Computed values

crystal  symmetry  functional  remark  average volume per atom [Å³ per atom]  lab value
In₃CuCo  P3m1, #156  DFT-PBEsol  -  17.8  -
BaAu2GeS2Se2  P21212  DFT-PBEsol  -  25.5  -
AgLiCs₂Br₂Cl₂  Pmm2, #25  r2SCAN+D3(BJ)  -  31.7  -
MgLaNO  Pmc21  MACE-MPA-0 (machine-learned potential)  -  16.7  -
TiO₂  P6₂22, #180  rigid-ion Morse (force field)  -  19.2  TiO2 (P42/mnm): volume = 10.38 Å³/atom (diffraction)
La4HfTi2O12  R-3  DFT-HSE06  -  12.7  -
PtNiNb₄  P4mm, #99  HISS  -  16.1  -
CuNiZn2Ge  P2/m  MACE-MPA-0 (machine-learned potential)  -  14.5  -
Cd₂MgTe₃  Cc, #9  DFT-HSE06  -  34.8  -
Hf₅S₆Se₄  C2/m, #12  r2SCAN+D3(BJ)  -  23.6  -
Pt₂FeW  P4/mmm, #123  EAM (force field)  -  14.7  -
CaSiO₃  Cmcm, #63  B3LYP  -  9.5  CaSiO3 (P-1): volume = 13.26 Å³/atom (diffraction)
Hg₂Mg₂CsAs₃  Pmmm, #47  PET-MAD-S 1.6 (machine-learned potential)  -  27.4  -
AlZnNO  Pca2₁, #29  PBEsol+D3  -  10.9  -
Pt4Cu3Al  C2/m  DFT-PBEsol  doubtful: it relaxed to a cell whose proportions differ from the given one's by over 8%  13.4  -
Sc5BiSe4  Immm  DFT-PBEsol  -  20.9  -